Simulation summary

compound  symmetry  case  method  remark  result  lab value
Ba₂LaRuO₆  R3̄  -  MACE-MPA-0 (machine-learned potential)  -  enthalpy of formation -2.52 eV per atom  -
InGaSeTe  R3m  two-dimensional crystal, layer number N = 1  PBE+D3(BJ)  doubtful  E_vac − E_CBM 4.41 eV  -
Zr₆C₅N  P3̄m1  neutral Zr monovacancy (site 3 of 3), 36-atom cell, μi = μi(pure element)  DFT-PBEsol  -  ΔEf 9.77 eV  -
PbSnSTe  R3m  -  DFT-PBE  -  enthalpy of formation -0.39 eV per atom  -
BiSbS₃  -  neutral Sb-on-S antisite defect (next to 1 Bi and 2 Sb) in a sheet, calculated in a cell of 20 atoms  PBE+D3  doubtful  work function φ 5.89 eV  -
SrPd₂Ge₂  I4/mmm  Y-on-Sr substitution, substituted fraction x = 1/5  DFT-PBE  -  near-Fermi-level density of states (DOS, window half-width ≈ 0.4 eV) 0.554 states/eV per atom  -
NbMoS₄  Pmma  -  rev-vdW-DF2  -  enthalpy of formation -1.13 eV per atom  -
V₃CN₂(101̄0) surface  P3̄m1  5.1 Å slab  DFT (LDA)  doubtful: it includes the strain energy of another functional's geometry  specific surface energy 2.71 J/m^2  -
Mg₂SnO₄(010) surface  Pbam  9.8 Å slab  DFT-PBEsol  -  E_vac − E_VBM 6.70 eV  -
A15 Nb₃Pb  -  neutral H at an interstitial site, 32-atom supercell, Pb-rich conditions  DFT-r2SCAN  doubtful: it includes the strain energy of another functional's geometry  ΔEf -0.23 eV  -
baddeleyite-type NbNO  P21/c  -  PBE0@PBE  -  computed min. direct gap 3.826 eV  NbNO (P21/c): optical gap = 2.1 eV (at an unstated temperature, on a film)
SnSi₂Ge₃  P3m1  Ga-on-Sn substitution, substituted fraction x = 1/4  optB88-vdW  -  near-Fermi-level density of states (DOS, window half-width ≈ 0.4 eV) 0.113 states/eV per atom  -
HfSn3Se8  P2/m  sheet, 1 layer  PBE+D3(BJ)  -  E_vac − E_CBM 5.74 eV  -
SnGe3Si2N8  Imm2  neutral Li interstitial, 28-atom cell, from the pure elements  DFT-PBEsol  -  ΔEf 2.75 eV  -
Si₃N₄  -  slab model of the (0001) surface, ca. 7 Å thick, outermost nitrogen exchanged for antimony  PBE+D3(BJ)  -  computed band-gap energy 1.47 eV  -
AuAg(112̄0) surface  P6̄m2  8.6 Å slab  DFT-PBEsol  doubtful  near-Fermi-level density of states (DOS, window half-width ≈ 0.2 eV) 0.363 states/eV per atom  -
TiVTe₄  P2/m  two-dimensional crystal, layer number N = 1  DFT (LDA)  -  near-Fermi-level density of states (DOS, window half-width ≈ 0.2 eV) 0.655 states/eV per atom; electron spin polarization in an energy window around EF 31.39 %; maximum spin magnetic moment on a single atom 0.994 μ_B  -
Sc₄AlN₅  I4/mmm  -  SevenNet-0 (machine-learned potential)  -  bulk modulus B0 200 GPa  -
Al₂AsBi(112̄0) surface  P3m1  8.6 Å slab  PBE+D3  -  computed band-gap energy 1.02 eV  -
BaSrZrTiO6  Pmmm  -  DFT (LDA)  doubtful: the cell and its end members may not have kept one structure  ΔE_mix vs. P4/mmm Ba₂ZrTiO₆ and P4/mmm Sr₂ZrTiO₆ 2.559 meV/atom  -
BaAu2PbO4  C2/m  (010) surface, 7.6 Å film  DFT-PBE  -  average nearest-neighbor distance ⟨dNN⟩ 2.090 Å; separation of the film's two opposite outermost atomic planes 5.962 Å; shortest nearest-neighbor distance 1.964 Å  -
Ge2Sc2S5  P-3m1  sheet, 1 layer  LAK  -  E_vac − E_VBM 6.18 eV  -
BiSb₃Se₂Te₄  Cm  two-dimensional crystal, 2 ML  PBE+D3(BJ)  -  energy of cleavage 0.45 J/m^2  -
SrCa(110) surface  P4/mmm  14.4 Å slab  DFT-PBE  -  specific surface energy 0.40 J/m^2  -